DFT results

ordered W0.25Mo0.75 in P4/mmm, tetragonal
functional: GGA-PBEsol
remark: doubtful
density of electronic states g(E) within roughly 0.2 eV on either side of the Fermi level: 0.513 states/eV per atom

ZrNbC2 in P-3m1
functional: r2SCAN meta-GGA
density of electronic states g(E) within roughly 0.2 eV on either side of the Fermi level: 0.316 states/eV per atom
avg. Fermi velocity v_F: 5.578 10⁵ m/s

KTaS3 in Pm-3m
functional: r2SCAN meta-GGA
density of electronic states g(E) within roughly 0.2 eV on either side of the Fermi level: 0.294 states/eV per atom

TaVSi in P3m1, trigonal
functional: GGA-PBEsol
density of electronic states g(E) within roughly 0.2 eV on either side of the Fermi level: 0.608 states/eV per atom
free-carrier plasma energy averaged over all directions: 4.397 eV
ab-plane unscreened plasma frequency: 4.569 eV
c-axis Drude plasma frequency: 4.031 eV
⟨ρλ⟩ (orientational average): 12.94 10⁻¹⁶ Ω m²
basal-plane ρλ: 11.71 10⁻¹⁶ Ω m²

α-Ti in P63/mmc, +1.6% biaxial strain in the (0001) plane
functional: GGA-PBEsol
density of electronic states g(E) within roughly 0.2 eV on either side of the Fermi level: 1.077 states/eV per atom
avg. Fermi velocity v_F: 2.714 10⁵ m/s
free-carrier plasma energy averaged over all directions: 3.962 eV
ab-plane unscreened plasma frequency: 4.019 eV
c-axis Drude plasma frequency: 3.847 eV
⟨ρλ⟩ (orientational average): 11.41 10⁻¹⁶ Ω m²
measured: unstrained Ti (P63/mmc): plasma energy = 2.52 eV (Drude fit by eye to infrared optical constants)

Sc2Co in I4/mcm, tetragonal
functional: GGA-PBE
density of electronic states g(E) within roughly 0.2 eV on either side of the Fermi level: 1.237 states/eV per atom

alpha-tin, +1.6% biaxial strain in the (110) plane
functional: GGA-PBEsol
density of electronic states g(E) within roughly 0.2 eV on either side of the Fermi level: 0.084 states/eV per atom
Voigt–Reuss–Hill shear modulus: 21.33 GPa
Hill-averaged Young's modulus: 53.89 GPa
energy relative to the unstrained structure: 3.745 meV per atom
direction-averaged in-plane stress σ_ip (positive for tension): 1.210 GPa
VRH Poisson's ratio: 0.263
measured: unstrained Sn (I41/amd): shear modulus = 20.8 GPa; unstrained Sn (β (white), I41/amd): Poisson's ratio = 0.332; unstrained Sn (β, I41/amd): Young's modulus = 54 GPa

AlB2-type tantalum diboride
functional: PBE+rVV10L
density of electronic states g(E) within roughly 0.2 eV on either side of the Fermi level: 0.336 states/eV per atom
avg. Fermi velocity v_F: 8.643 10⁵ m/s
free-carrier plasma energy averaged over all directions: 9.055 eV
ab-plane unscreened plasma frequency: 8.940 eV
c-axis Drude plasma frequency: 9.280 eV
⟨ρλ⟩ (orientational average): 5.807 10⁻¹⁶ Ω m²

Hf2TiN3 in P-3m1, trigonal
functional: DFT-LDA
density of electronic states g(E) within roughly 0.2 eV on either side of the Fermi level: 0.335 states/eV per atom

AgAl in P3m1, trigonal
functional: GGA-PBEsol
density of electronic states g(E) within roughly 0.2 eV on either side of the Fermi level: 0.267 states/eV per atom
avg. Fermi velocity v_F: 8.652 10⁵ m/s
free-carrier plasma energy averaged over all directions: 6.819 eV
ab-plane unscreened plasma frequency: 6.936 eV
c-axis Drude plasma frequency: 6.580 eV
⟨ρλ⟩ (orientational average): 11.46 10⁻¹⁶ Ω m²

trigonal barium disilicide
functional: GGA-PBEsol
density of electronic states g(E) within roughly 0.2 eV on either side of the Fermi level: 0.358 states/eV per atom
avg. Fermi velocity v_F: 5.897 10⁵ m/s
free-carrier plasma energy averaged over all directions: 4.075 eV
ab-plane unscreened plasma frequency: 4.361 eV
c-axis Drude plasma frequency: 3.432 eV
⟨ρλ⟩ (orientational average): 20.61 10⁻¹⁶ Ω m²

LaIrSi3 in I4mm, tetragonal, -1% biaxial strain in the (001) plane
functional: GGA-PBEsol
density of electronic states g(E) within roughly 0.2 eV on either side of the Fermi level: 0.316 states/eV per atom
free-carrier plasma energy averaged over all directions: 3.945 eV
ab-plane unscreened plasma frequency: 4.008 eV
c-axis Drude plasma frequency: 3.817 eV
⟨ρλ⟩ (orientational average): 18.96 10⁻¹⁶ Ω m²
basal-plane ρλ: 18.77 10⁻¹⁶ Ω m²